| crystal | symmetry | system | experiment | theory | remark | result |
|---|---|---|---|---|---|---|
| rock-salt TiC | Fm-3m | -1% uniaxial strain along [001] | unstrained TiC (Fm-3m): volume 10.13 Å³/atom (diffraction) | GFN1-xTB (tight binding) | - | cell volume per atom 9.8 Å³/atom |
| tungsten triselenide | P-421m | - | - | r²SCAN | - | calculated energy gap 0.77 eV |
| GeZrO4 | P-4m2 | on the lattice of HfZrO4 | - | PBE+U | - | calculated energy gap 0.19 eV |
| Ga2AlP3 | P3m1 | +1% biaxial strain parallel to (11-20) | - | GGA-PBE | - | cell volume per atom 21.2 Å³/atom |
| CoNi2Mn | P2/m | - | - | optB88-vdW | - | total magnetic moment per atom 1.19 Bohr magnetons per atom |
| hexagonal yttrium phosphate | - | - | YPO4 (I41/amd): optical gap 8.55 eV (powder, 7 K, exciton peak in VUV luminescence excitation spectrum) | TPSS | - | calculated min. direct gap 5.923 eV |
| Rh3PtNi2Al6 | P4mm | -2.25% biaxial strain parallel to (001) | - | PET-OMat-S (machine-learned potential) | - | E_strain 7.046 meV atom⁻¹; mean in-plane stress σ∥ (positive = tensile) -3.974 GPa |
| WMoN2 | Imm2 | - | - | TPSS | - | near-Fermi-level density of states (DOS, window half-width ≈ 0.2 eV) 0.522 states/eV per atom; Fermi-surface average of vF 5.883 10⁵ m/s |
| LiCrPBr | P3m1 | +4.5% biaxial strain in the (0001) plane | - | rSCAN | - | total magnetic moment per atom 0.75 Bohr magnetons per atom |
| Mg2CdZnSe4 | P4/mmm | - | - | r²SCAN | - | formation energy from the elements -1.00 eV per atom |
| Ge3C | P-3m1 | - | - | r2SCAN+rVV10 | doubtful: it includes the strain energy of another functional's geometry | formation energy from the elements 1.04 eV per atom |
| Si3Ge3N8 | Pm | -0.75% biaxial strain in the (001) plane | - | GGA-PBEsol | - | E_strain 1.608 meV atom⁻¹; mean in-plane stress σ∥ (positive = tensile) -3.058 GPa |
| BaClI | F-43m | - | - | GGA-PBEsol | - | C11 42.76 GPa; C12 17.21 GPa; C44 -2.39 GPa |
| Ag5CuSn2 | Pmm2 | +3% uniaxial strain along [100] | - | GGA-PBE | - | near-Fermi-level density of states (DOS, window half-width ≈ 0.2 eV) 0.292 states/eV per atom; σ (uniaxial, tension positive) 1.633 GPa |
| BaCaO2 | R-3m | - | - | MACE-MPA-0 (machine-learned potential) | - | cell volume per atom 26.3 Å³/atom |
| potassium aurate | Cmcm | uniaxial strain ε = -2% along [001] | - | GGA-PBE | doubtful | reciprocal of the direction-averaged inverse hole effective mass 2.835 m0; E_strain 4.161 meV atom⁻¹ |
| AlGa3N4 | Pc | - | - | GLLB-SC | - | reciprocal of the direction-averaged inverse hole effective mass 0.473 m0 |
| KCd4P3 | R-3m | +1.5% biaxial strain parallel to (0001) | unstrained KCd4P3 (R-3m): volume 24.20 Å³/atom (200 K, diffraction) | PBEsol+D3(BJ) | - | cell volume per atom 22.9 Å³/atom |
| Pb2SnTiO6 | Pmm2 | - | - | GGA-PBE | - | electron band mass 0.59 m0 |
| CaCd2 | Imma | - | - | GGA-PBEsol | - | cell volume per atom 25.3 Å³/atom |
| D023-ZrGa3 | - | - | - | GGA-PBE | - | near-Fermi-level density of states (DOS, window half-width ≈ 0.2 eV) 0.235 states/eV per atom |
| wurtzite AlN | P63mc | +3.6% shear strain between [0001] and [1-100] | unstrained AlN (wurtzite, P63mc): static permittivity 8.5 (300 K) | RPBE+D4 | - | static εr 8.4 |
| Ga2AlNSb2 | I-4m2 | - | - | LDA | - | near-Fermi-level density of states (DOS, window half-width ≈ 0.2 eV) 0.341 states/eV per atom |
| Ni8Ge3Si5 | Cm | uniaxial strain ε = -2.4% along [010] | - | GGA-PBEsol | - | near-Fermi-level density of states (DOS, window half-width ≈ 0.4 eV) 0.294 states/eV per atom; E_strain 2.480 meV atom⁻¹; σ (uniaxial, tension positive) -1.906 GPa |
| pyrite-type tin dioxide | - | -2% biaxial strain parallel to (111) | SnO2 (P42/mnm): band gap 3.6 eV (n-type) | PBE0@PBE | - | calculated min. direct gap 2.992 eV |
| RuCoNi2Si8 | R-3m | +2.4% biaxial strain in the (11-20) plane | - | MACE-MPA-0 (machine-learned potential) | - | cell volume per atom 13.9 Å³/atom |
| Zn3SSe2 | Cmcm | - | - | GGA-PBEsol | - | calculated min. direct gap 0.459 eV |
| Rb4HCl3 | P4/mmm | -1.5% biaxial strain in the (100) plane | - | PBE0@PBE | - | calculated min. direct gap 5.327 eV |
| MgCdZn3Se5 | R3m | - | - | MACE-MPA-0+D3(BJ) (machine-learned potential) | - | cell volume per atom 24.6 Å³/atom |
| Ge2SnTiO6 | Fm-3m | 3 GPa | - | MACE-MPA-0 (machine-learned potential) | - | cell volume per atom 12.2 Å³/atom |
| Cd5Al3 | Amm2 | -1.5% biaxial strain in the (001) plane | - | GGA-PBEsol | doubtful: the cells may differ in a second way, such as a distortion that only some of them made, so their differences needn't come from the stated change | near-Fermi-level density of states (DOS, window half-width ≈ 0.2 eV) 0.356 states/eV per atom; E_strain 2.352 meV atom⁻¹; mean in-plane stress σ∥ (positive = tensile) -1.657 GPa |
| NiAgPt2 | P4/mmm | - | - | LDA | - | formation energy from the elements 0.09 eV per atom |